DFT results

crystal & symmetry & case & observed & functional & result \\
\hline
Ta2NiSi2 & Immm & compare: mixture & - & GGA-PBEsol & volume calculated with the PBEsol functional 13.83 Å3/atom; PBEsol formation energy -0.727 eV per atom \\
Hf$_2$Zr$_3$Sn$_2$Sb$_2$ & Cmcm & - & - & r2SCAN+rVV10 & total magnetic moment per atom 0.0 μB/atom \\
TlAgCd$_2$Se$_4$ & Pmn2$_1$ & - & - & r2SCAN+rVV10 & V/N 29 Å3/atom \\
V$_4$IrPtB$_4$ & Pmmm & - & - & r²SCAN & calculated density 10.32 g/cm3; E$_{compound}$ − E$_{competing}$ phases 67 meV/atom; E$_{coh}$ 6.36 eV per atom; DOS at the Fermi level 0.72 per eV per atom \\
KLaTe$_2$ & R$\bar{3}$m & - & - & r²SCAN & ε$_∞$ (r2SCAN) 5.66 \\
LuTeBr & Pmmn & - & - & r2SCAN+rVV10 & calculated density 6.44 g/cm3; E$_{compound}$ − E$_{competing}$ phases 22 meV/atom; E$_{coh}$ 4.61 eV per atom \\
Fr$_4$BaU$_3$O$_{12}$ & Im$\bar{3}$ & - & - & r²SCAN & calculated density 8.42 g/cm3; E$_{compound}$ − E$_{competing}$ phases 55 meV/atom \\
CsCuZn$_2$Se$_3$ & P4$_2$/mmc & - & - & HSE & total magnetic moment per atom 0.0 μB/atom \\
Sc$_2$CoNi$_2$Si$_5$ & Ibam & - & - & r²SCAN & calculated density 4.91 g/cm3; E$_{coh}$ 5.27 eV per atom; DOS at the Fermi level 0.228 per eV per atom \\
V$_2$O(PO$_4$) & Fddd & - & - & GGA-PBE & V/N 11 Å3/atom \\
NaAlTe$_2$ & Pna2$_1$ & - & - & HSEsol & total magnetic moment per atom 0.0 μB/atom \\
ZnCN$_2$ & I$\bar{4}$2d & - & volume 13.16 Å³/atom (293 K, diffraction) & GGA-PBE & V/N 14 Å3/atom \\
HgSi$_2$O$_5$ & C2 & - & - & r²SCAN & ε$_∞$ (r2SCAN) 2.57 \\
Eu$_2$H$_2$S & P$\bar{3}$m1 & - & - & r²SCAN & calculated energy gap 0.0 eV \\
MnIn$_3$P$_4$ & I$\bar{4}$2m & - & - & r²SCAN & calculated density 4.45 g/cm3; E$_{compound}$ − E$_{competing}$ phases 119 meV/atom; E$_{coh}$ 3.30 eV per atom; DOS at the Fermi level 0.32 per eV per atom \\
LaMnCuGe$_2$ & I$\bar{4}$m2 & transition: Curie & - & PBE force theorem, mean field & Curie temperature T$_C$ in the mean-field approximation (force theorem) 523 K \\
KSr(OH)Se·4H2O & P4mm & - & - & r2SCAN+rVV10 & calculated density 2.78 g/cm3; E$_{compound}$ − E$_{competing}$ phases 15 meV/atom; E$_{coh}$ 3.71 eV per atom \\
Sr$_2$BiAlO$_6$ & C2/m & - & - & r²SCAN & enthalpy of formation -2.5 eV per atom \\
elpasolite K$_2$LiScF$_6$ & Fm$\bar{3}$m & - & - & r²SCAN & enthalpy of formation -3.6 eV per atom \\
CoB2O4F2 & Cm & - & - & r2SCAN+rVV10 & enthalpy of formation -2.1 eV per atom \\
Mn4Co2Ga2C & I4/mmm & - & - & r²SCAN & largest atomic magnetic moment 2.95 μB; spontaneous magnetization 1.59 T; absolute value of the spin polarization at E$_F$ 4 %; ferromagnetic stabilization energy relative to the lowest competing magnetic order 16 meV per magnetic atom \\
La2ScMoO6 & R-3 & - & - & r²SCAN & total magnetic moment per atom 0.0 μB/atom \\
K2IrH7 & Imm2 & - & - & r²SCAN & calculated density 3.18 g/cm3; E$_{coh}$ 2.92 eV per atom \\
Sr$_3$Sc$_2$O$_5$Cl$_2$ & Cmmm & - & - & HSE & calculated min. direct gap 5.64 eV; calculated density 3.66 g/cm3; E$_{compound}$ − E$_{competing}$ phases 16 meV/atom \\
MgMn$_5$As$_4$ & P$\bar{3}$m1 & - & - & r²SCAN & calculated energy gap 0.1 eV \\
K$_6$Mn$_7$Sb$_3$O$_{18}$ & P$\bar{1}$ & gap: HSE06, wavelength: 589, thickness: 500 & - & an independent-particle absorption spectrum (r2SCAN+U, shifted to HSE06's gap) & calculated blueshift of the optical absorption onset from the electronic band gap 0.00 eV; n at 589 nm 1.84; birefringence at 589 nm 0.075 \\
GdLuSeS & R3m & - & - & r²SCAN & calculated density 8.37 g/cm3; E$_{compound}$ − E$_{competing}$ phases -2 meV/atom; E$_{coh}$ 5.51 eV per atom; DOS at the Fermi level 0.33 per eV per atom \\
Cs$_2$MgBr$_4$ & P2$_1$/m & - & - & HSEsol & total magnetic moment per atom 0.0 μB/atom \\
La3LuHf4O14 & R-3m & - & - & r2SCANh & V/N 14 Å3/atom \\
Y6NiSi2 & P-62m & - & - & r²SCAN & calculated energy gap 0.0 eV \\
SiO2 & P-4m2 & - & SiO2 (P42/mnm): optical gap 8.75 eV (single crystal, 290 K, optical absorption threshold) & HSE & calculated min. direct gap 7.38 eV \\
RbBr$_3$ & I4/mcm & - & - & r²SCAN & calculated density 3.57 g/cm3; E$_{compound}$ − E$_{competing}$ phases 34 meV/atom; E$_{coh}$ 2.22 eV per atom \\